Computed values

We ran r2SCAN on SnInNaO4 in Pmc21 and found that its V/N is 12.5 Å3/atom.
When cubic PbCsBr3 (ε_[110] = +1%, uniaxial) is calculated with PBE, the V/N is 43.5 Å3/atom. Experimentally, unstrained PbCsBr3 (Pm-3m) has a volume of 40.45 Å³/atom (diffraction).
We ran PET-OMat-S (machine-learned potential) on ordered Sn0.5Ge0.5 in F-43m and found that its V/N is 30.0 Å3/atom.
When RuVO4 in Cmmm (ε_[001] = +1.2%, uniaxial) is calculated with PBE, the V/N is 10.3 Å3/atom.